DFT results

Formula & Symmetry & Theory & Formation energy [eV/atom] & measured \\
\hline
TaHfSrNaO$_{6}$ & No. 7 & r²SCAN & -3.28 & - \\
TaYSr$_{2}$O$_{6}$ & No. 14 & r²SCAN & -3.47 & - \\
Rb2CrO3 & Cmcm & r2SCAN+U & -1.95 & - \\
Bi$_{2}$InPd$_{8}$ & No. 71 & r²SCAN & -0.33 & - \\
Mg2CdZnS4 & Pmn21 & r²SCAN & -1.27 & - \\
La3Cu3Bi4 & I-43d & HSE06 & -0.83 & - \\
merenskyite (PdTe$_{2}$) & - & optB86b-vdW & -0.33 & formation enthalpy -75.75 kJ/mol (298.15 K, solution calorimetry) \\
orthorhombic IrSi & - & r²SCAN & -0.73 & formation enthalpy -128.8 kJ/mol, or -0.6675 eV/atom (powder, high-temperature direct synthesis calorimetry) \\
zircon-type VYO$_{4}$ & - & r2SCAN+rVV10 & -3.33 & - \\
Ag$_{6}$SrSi$_{2}$ & No. 123 & r²SCAN & -0.15 & - \\
AgLa$_{3}$O & No. 63 & r2SCAN+rVV10 & -1.32 & - \\
Ti2SiN & P63/mmc & r²SCAN & -1.31 & - \\
Mg$_{3}$Te$_{2}$Se & No. 9 & r2SCAN+rVV10 & -1.16 & - \\
Ti3CdC2 & P63/mmc & r²SCAN & -0.78 & - \\
CuPd$_{4}$ & No. 87 & r²SCAN & -0.04 & - \\
ZrTe2 & P-3m1 & vdW-DF-cx & -0.89 & formation enthalpy -294.1 kJ/mol, or -1.016 eV/atom (powder, 298.15 K, fluorine combustion calorimetry) \\